Calculated properties

- RhAs3 [Im-3]: DFT-PBE volume 20 Å³ per atom [measured: volume 18.86 Å³/atom (diffraction)]